r2SCAN-L gives SnGeP2 [I-42d] a volume of 22.9 A^3/atom.
PBEsol gives La2GeTiO6 [R-3] (remark: without LO-TO splitting) a highest optical phonon frequency at Γ of 626 cm-1.
PBEsol predicts that BaPdO3 [P63mc] has a static k value of 14.9.
r2SCAN predicts that CuNb2Sb3 [P-4m2] (-1.5% uniaxial deformation along [001]) has a near-Fermi-level density of states (DOS, window half-width ≈ 0.2 eV) of 0.520 states/eV per atom, a strain energy of 2.526 meV/atom and an axial stress under uniaxial loading (tensile positive) of -2.897 GPa.
r2SCAN predicts that MgAgAs-type ScAuSn (-2% uniaxial deformation along [001]) has a strain energy of 2.966 meV/atom and an axial stress under uniaxial loading (tensile positive) of -2.106 GPa.
r2SCAN predicts that RbLaO2 [R3m] has a CBM effective mass of 0.52 m0.
MS-B86bl predicts that ScAg2GaS4 [I-4] has a hole conductivity effective mass (directional harmonic mean) of 2.257 m0.
r2SCAN predicts that Zn7S2Se2Te3 [R3m] (remark: without LO-TO splitting) has a highest optical phonon frequency at Γ of 323 cm-1.
WC gives Sr2NiAuP2 [P-6m2] a near-Fermi-level density of states (DOS, window half-width ≈ 0.2 eV) of 0.427 states/eV per atom.
r2SCAN gives MgAg2SiSe4 [I-42m] (+1.5% uniaxial deformation along [001]) a volume of 25.3 A^3/atom.
BEEF-vdW predicts that TaRhCoZn [I-4m2] (at 20 GPa) has a volume of 13.0 A^3/atom.
PBEsol+DMFT gives A15 Cr3Pt a maximum long-time d-shell magnetic moment in the paramagnetic phase of 0.615 μ_B, a maximum instantaneous local moment of a d shell of 2.142 μ_B and a quasiparticle mass renormalisation of 1.632.
HSE06 predicts that TiVGe [P-62m] has a near-Fermi-level density of states (DOS, window half-width ≈ 0.2 eV) of 0.385 states/eV per atom, a spin polarization near EF of -20.18 % and a largest atomic spin magnetic moment of 1.911 μ_B.
rVV10 gives SbSBr [C2/m] (remark: without LO-TO splitting) a highest optical phonon frequency at Γ of 291 cm-1.
PET-MAD-S 1.6 (machine-learned potential) gives AlBN2 [P3m1] a direction-averaged lattice contribution to the thermal conductivity at 300 K of 24.65 W m-1 K-1, a κL (⊥ c, 300 K) of 19.32 W m-1 K-1, a c-axis κ_lat at 300 K of 35.30 W m-1 K-1 and a directionally averaged lattice thermal conductivity at 300 K without isotope scattering of 24.85 W m-1 K-1.
PBEsol+D3(BJ) predicts that KMg4SbBi2 [P4/mmm] (+2.4% uniaxial strain along [001], other dimensions held) (remark: without LO-TO splitting) has a highest optical phonon frequency at Γ of 272 cm-1.
SevenNet-l3i5 (machine-learned potential) gives V2Ir3Ga [P4/mmm] a lowest optical phonon frequency at Γ (imaginary shown as negative) of 44.87 cm-1.
vdW-DF-cx predicts that CsAgHfF6 [P312] (+2.25% shear strain between [1-100] and [11-20]) has a strain energy of 0.120 meV/atom and a shearing stress of 0.061 GPa.
HSE06 predicts that TiPd3 [I4/mmm] has a volume of 14.8 A^3/atom. As measured, TiPd3 (Pm-3m) has a volume of 13.94 Å³/atom (diffraction).
SevenNet-l3i5+D3(BJ) (machine-learned potential) gives Zn6S3Se2Te [P3m1] (+1.5% biaxial strain in the (0001) plane) a volume of 22.4 A^3/atom.
r2SCAN gives LiNbO3-type MgTiO3 [R3c] (+2% isotropic strain within the (10-10) plane) (remark: without LO-TO splitting) a highest optical phonon frequency at Γ of 784 cm-1. Experimentally, unstrained MgTiO3 (R-3) has a highest zone-centre phonon of 714 cm⁻¹ (powder, 293 K, Raman spectroscopy).
SevenNet-l3i5 (machine-learned potential) predicts that SrMgC2O6 [R-3] has a lowest optical phonon frequency at Γ (imaginary shown as negative) of 95.80 cm-1.
r2SCAN+rVV10+SOC predicts that PbCaS2 [R-3m] has a volume of 24.7 A^3/atom.
r2SCAN+SOC predicts that TiNiGa [P-62m] (-1% isotropic strain within the (10-10) plane) has a volume of 13.5 A^3/atom. When unstrained TiNiGa (P-62m) is measured, the volume is 14.08 Å³/atom (diffraction).
PET-MAD-S 1.6 (machine-learned potential) predicts that CdN6 [C2] has a volume of 14.0 A^3/atom.
optB88-vdW gives Cd3N2 [C2/m] (fixed Ca3N2 cell) a near-Fermi-level density of states (DOS, window half-width ≈ 0.4 eV) of 0.220 states/eV per atom.
PET-OMAD-S+D3(BJ) (machine-learned potential) gives wurtzite BP ((10-10) biaxial strain, ε∥ = +1.5%, ε⊥ = 0) a strain energy of 6.995 meV/atom and a mean in-plane stress σ∥ (positive = tensile) of 6.321 GPa.
HSE06 gives In3Ga4P6As [R3m] (+1.5% isotropic strain within the (0001) plane) a lattice strain perpendicular to the (0001) planes of -0.714 %.
WC gives TiRhP [F-43m] a CBM effective mass of 0.57 m0.
PBEsol gives ordered Ge0.4375Sn0.5625 [P3m1] an E_form of 0.05 eV/atom.
HISS predicts that TaRuCoZn [F-43m] (remark: without LO-TO splitting) has a highest optical phonon frequency at Γ of 271 cm-1.
rev-vdW-DF2 gives MoRuNi2 [I4/mmm] a near-Fermi-level density of states (DOS, window half-width ≈ 0.2 eV) of 1.329 states/eV per atom and a Fermi velocity averaged over the Fermi surface of 2.579 10⁵ m/s.